{"formula": "trigonal BaIrO6Rh", "sg": "P312, No. 149", "case": "under an applied pressure of 2 GPa", "xc": "r2SCAN", "lattice parameter a [angstrom]": 5.274, "c-axis length [angstrom]": 5.458, "volumetric mass density [g/cm³]": 6.674, "average distance from each atom to its closest neighbor [angstrom]": 2.020, "minimum first-shell distance around O [angstrom]": 1.938, "maximum distance from O to its first-shell neighbors [angstrom]": 1.957}
{"formula": "tetragonal Cl2FSn", "sg": "I4/mmm, No. 139", "case": "under an applied pressure of 4 GPa", "xc": "HSE06", "lattice parameter a [angstrom]": 7.198, "c-axis length [angstrom]": 8.449, "volumetric mass density [g/cm³]": 3.166, "average distance from each atom to its closest neighbor [angstrom]": 2.222, "minimum first-shell distance around Cl [angstrom]": 2.390, "maximum distance from Cl to its first-shell neighbors [angstrom]": 2.390}
{"formula": "rhombohedral LiH3N3C3Se3Cl", "sg": "R3m, No. 160", "case": "under an applied pressure of 8 GPa", "xc": "HSE06+D3", "lattice parameter a [angstrom]": 8.508, "c-axis length [angstrom]": 9.506, "volumetric mass density [g/cm³]": 3.013, "average distance from each atom to its closest neighbor [angstrom]": 1.392, "minimum first-shell distance around H [angstrom]": 1.019, "maximum distance from H to its first-shell neighbors [angstrom]": 1.019}
{"formula": "orthorhombic CoSiTi", "sg": "Pnma, No. 62", "case": "biaxial ε∥ = -0.8%, (001) plane", "measured": "CoSiTi (Pnma): a = 6.1 Å (powder, Guinier X-ray diffraction, on the paper's own axes)", "xc": "r2SCAN", "lattice parameter a [angstrom]": 6.051, "cell length b [angstrom]": 3.663, "c-axis length [angstrom]": 6.866, "volumetric mass density [g/cm³]": 5.887, "average distance from each atom to its closest neighbor [angstrom]": 2.370, "minimum first-shell distance around Co [angstrom]": 2.261}
{"formula": "triclinic ordered CuIn0.5Al0.5S1.5Te0.25Se0.25", "sg": "P1, No. 1", "case": "under an applied pressure of 2 GPa", "xc": "HSE06", "lattice parameter a [angstrom]": 6.694, "cell length b [angstrom]": 6.756, "c-axis length [angstrom]": 7.787, "volumetric mass density [g/cm³]": 4.672, "average distance from each atom to its closest neighbor [angstrom]": 2.322, "minimum first-shell distance around S [angstrom]": 2.251}
{"formula": "coesite (silica)", "case": "[001] axis strained uniaxially by -1.6%", "measured": "SiO2 (coesite, C2/c): a = 7.143, c = 12.36 Å (296 K, monoclinic setting with gamma = 120 deg, X-ray diffraction, on the paper's own axes); unstrained SiO2 (α tridymite, C2/c): density = 2270 kg/m³", "xc": "HSE06", "lattice parameter a [angstrom]": 7.164, "cell length b [angstrom]": 12.47, "c-axis length [angstrom]": 7.068, "volumetric mass density [g/cm³]": 2.896, "average distance from each atom to its closest neighbor [angstrom]": 1.609, "minimum first-shell distance around Si [angstrom]": 1.599}
{"formula": "ramsdellite titanium dioxide", "sg": "Pnma, No. 62", "case": "[001] axis strained uniaxially by +1.2%", "measured": "TiO2 (Pnma): a = 9.459, b = 2.958, c = 4.902 Å (diffraction, on the paper's own axes); unstrained TiO2 (TiO2-R (ramsdellite), Pnma): density = 3.87 g/cm³", "xc": "HSE06", "lattice parameter a [angstrom]": 9.377, "cell length b [angstrom]": 2.951, "c-axis length [angstrom]": 4.952, "volumetric mass density [g/cm³]": 3.871, "average distance from each atom to its closest neighbor [angstrom]": 1.885, "minimum first-shell distance around Ti [angstrom]": 1.879}
{"formula": "monoclinic ordered Mg0.5Zn0.5S0.5Se0.5", "sg": "Pm, No. 6", "case": "biaxial ε∥ = +0.8%, (001) plane", "xc": "PBEsol", "lattice parameter a [angstrom]": 5.710, "cell length b [angstrom]": 4.012, "c-axis length [angstrom]": 7.922, "volumetric mass density [g/cm³]": 3.673, "average distance from each atom to its closest neighbor [angstrom]": 2.400, "minimum first-shell distance around Mg [angstrom]": 2.437}